Computed values

Formula & Space group & Case & experiment & Functional & Remark & Result \\
\hline
(10$\bar{1}$0)-oriented wurtzite magnesium oxide surface & P6$_3$mc, hexagonal & 11.4 Å slab & MgO (Fm-3m): ionisation energy = 6.7 eV (MIES) & DFT-LDA & - & ionization potential (IP) 5.74 eV \\
(11$\bar{2}$0)-oriented BaCa$_2$S$_3$ surface & P$\bar{3}$m1, trigonal & 6.2 Å slab & - & PBE+D4 & - & CBM depth below vacuum 2.40 eV \\
NbWS$_3$Se & C2/m, monoclinic & - & - & PBE+D3(BJ) & - & mean atomic volume 18.7 Å³/atom \\
(001)-oriented orthorhombic zirconium ruthenium phosphide surface & - & 3.6 Å slab & - & DFT (PBEsol) & - & mean NN distance 2.395 Å; height difference between the highest and lowest nuclei in the film 2.371 Å; minimum nearest-neighbour distance 2.278 Å \\
SnSiO$_4$ & I$\bar{4}$, tetragonal & $\mathrm{Ag_{Si}}$, 1/5 substitution & - & DFT (PBEsol) & - & average nearest-neighbor distance at the 4-coordinate dopant site 1.945 Å; lattice volume change on a per-atom basis -2.634 % \\
Sn2Si3C4Ge & P3m1 & neutral Si vacancy (next to 4 C), 40-atom cell, from the pure elements & - & DFT-LDA & doubtful: it includes the strain energy of another functional's geometry & energy of formation 4.50 eV \\
WSSe & - & isolated sheet & - & DFT (PBEsol) & doubtful & ionization potential (IP) 5.79 eV \\
(0001)-oriented hexagonal gadolinium oxide surface & P$\bar{3}$m1, trigonal & 11.7 Å slab & - & DFT (PBE) & - & largest single-site spin moment (m$_{max}$) 6.884 Bohr magnetons \\
In$_4$Ga$_3$P$_6$As & Cm, monoclinic & neutral $\mathrm{V_{In}}$ (site 2 of 4), supercell size: 28 atoms, reference: pure elements & - & DFT-LDA & doubtful: it includes the strain energy of another functional's geometry & energy of formation 4.29 eV \\
(001)-oriented K2NiF4-type Sr$_2$VO$_4$ surface & - & 18.8 Å slab & - & AM05 & - & vacuum work function 1.20 eV \\
(11$\bar{2}$0)-oriented Nb$_2$CO surface & P$\bar{6}$m2, hexagonal & 7.5 Å slab & - & DFT (PBE) & - & average DOS within approximately ±0.2 eV of the Fermi level 0.641 states/eV per atom \\
WMoTe4 & C2/m & sheet, 1 layer & - & rev-vdW-DF2 & - & mean NN distance 2.729 Å; thickness excluding van der Waals radii 3.627 Å; length of lattice vector a 3.535 Å; lattice parameter b 6.125 Å \\
Ni$_3$Sn$_4$ & C2/m, monoclinic & - & formation enthalpy = -168 kJ/mol (solution calorimetry in liquid tin) & DFT (PBEsol) & - & enthalpy of formation -0.30 eV/atom \\
InCu3O2 & R-3m & Zn substituting for In, 1 in 4 & - & DFT (PBEsol) & - & average DOS within approximately ±0.4 eV of the Fermi level 0.173 states/eV per atom \\
Ga$_5$AlN$_6$ & P31m, trigonal & - & - & DFT (PBEsol) & - & length of lattice vector a 5.488 Å; lattice constant c 5.156 Å; calculated density 5.675 g/cm3; mean NN distance 1.922 Å; minimum nearest-neighbour distance 1.893 Å \\
sodium hydride & Fm$\bar{3}$m, cubic & - & - & PBE+D3(BJ) & - & ⟨ε$_∞$⟩ 3.124 \\
Si$_3$Ge$_2$Sn & Imm2, orthorhombic & - & - & DFT (PBE) & - & lowest optical phonon frequency at Γ (imaginary shown as negative) 63.28 cm^-1 \\
(100)-oriented GaAlP$_2$ surface & P$\bar{4}$m2, tetragonal & 13.6 Å slab & - & DFT (PBE) & - & ionization potential (IP) 5.50 eV \\
TaNbC & P3m1 & Pb substituting for Ta, 11.1% Pb & - & DFT (PBEsol) & - & length of lattice vector a 3.112 Å; lattice constant c 4.978 Å; average nearest-neighbor distance at the 3-coordinate dopant site 2.498 Å; lattice volume change on a per-atom basis 1.499 % \\
MgCdHgSe$_3$ & P3m1, trigonal & neutral $\mathrm{V_{Mg}}$, supercell size: 24 atoms, reference: pure elements & - & DFT (PBEsol) & - & energy of formation 4.51 eV \\
Hf$_3$Ge$_2$ & P4/mbm, tetragonal & - & a = 7.06, c = 3.72 Å (U3Si2 type) & DFT (PBEsol) & - & length of lattice vector a 7.099 Å; lattice constant c 3.655 Å \\
(100)-oriented In$_2$Al$_3$P$_5$ surface & Imm2, orthorhombic & 4.0 Å slab & - & RPBE+D3(BJ) & doubtful: it includes the strain energy of another functional's geometry & surface energy 1.09 J m-2 \\
(11$\bar{2}$0)-oriented In$_2$PSb surface & P3m1, trigonal & 17.8 Å slab & - & DFT (PBE) & - & surface energy 0.27 J m-2 \\
In2SeS & R3m & - & - & PBE+D3(BJ) & - & hole effective mass (harmonic mean over directions) 0.214 m_e \\
(100)-oriented theta-alumina surface & C2/m, monoclinic & 17.4 Å slab & - & WC & - & ionization potential (IP) 6.96 eV \\
Be$_3$ZnO$_4$ & I$\bar{4}$2m, tetragonal & neutral $\mathrm{V_{Zn}}$, +0.5% biaxial strain in the (001) plane, 32-atom supercell & - & DFT (PBEsol) & - & mean radial shift ⟨Δr⟩ of the defect's first neighbours (negative if inward) 0.118 Å; maximum host-atom displacement Δr$_{max}$ 0.125 Å \\
NiCu & Pm-3m & (110) surface, 7.9 Å film & - & PET-OMat-S (machine-learned potential) & - & surface energy 1.82 J m-2 \\
zinc-blende ZnSe & F$\bar{4}$3m, cubic & - & volume = 22.55 Å³/atom (diffraction) & PET-OMat-S+D3(BJ) (machine-learned potential) & - & mean atomic volume 22.7 Å³/atom \\
WTiS2Te2 & P-6m2 & - & - & PBE+D3(BJ) & - & length of lattice vector a 3.253 Å; lattice constant c 13.45 Å \\
gallium & Cmce, orthorhombic & - & volume = 19.59 Å³/atom (diffraction) & DFT (PBEsol) & - & mean atomic volume 19.4 Å³/atom \\
(100)-oriented HInO$_2$ surface & Pmn2$_1$, orthorhombic & 6.5 Å slab & - & PBE0@PBE & - & CBM depth below vacuum 4.07 eV \\
MnGaAlSe4 & R3m & sheet, 2 layers & - & PBE+D3(BJ) & - & net magnetization 0.63 μB per atom \\